Formula	Symmetry	Case	Theory	Remark	Result	observed
2H-tungsten(IV) selenide	#194	(0001) plane strained biaxially by -3.6%	PBE+D3(BJ)	without LO-TO splitting	highest zone-center phonon frequency 314 cm-1	unstrained WSe2 (P63/mmc): highest zone-centre phonon 310 cm⁻¹ (resonant Raman scattering)
Ca3AsCl3	#221	-	PET-OMat-S+D3(BJ) (machine-learned potential)	-	volume 26.5 Å³/atom	-
CdAs2O6	P-31m	-	GGA-PBEsol	-	elastic constant C33 167.7 GPa; elastic constant C44 42.07 GPa; Poisson's ratio (Hill average) 0.307; longitudinal speed of sound in a polycrystal 6.254 km/s; transverse speed of sound in a polycrystal 3.302 km/s; elastic Debye temperature 491.1 K	-
MnNi3F8	P2/m	-2.4% biaxial strain in the (001) plane	LDA+U	-	largest spin moment on one atom 4.617 μB	-
body-centered cubic metallic silver	-	-	DFT-LDA	-	mean Fermi velocity 13.62 10⁵ m/s	-
cadmium mercury zinc telluride (CdHgZn2Te4)	#82	uniaxially strained by +2.25% along [110]	Stillinger-Weber (force field)	-	volume 31.2 Å³/atom	-
yttrium scandium gallium nitride (YScGa6N8)	#12	-	PET-OMat-S (machine-learned potential)	-	volume 10.8 Å³/atom	-
barium cadmium phosphide (BaCd2P2)	#164	-	GW (G₀W₀@PBE)	-	calculated smallest direct gap 1.136 eV	band gap 1.46 eV (powder, photoluminescence)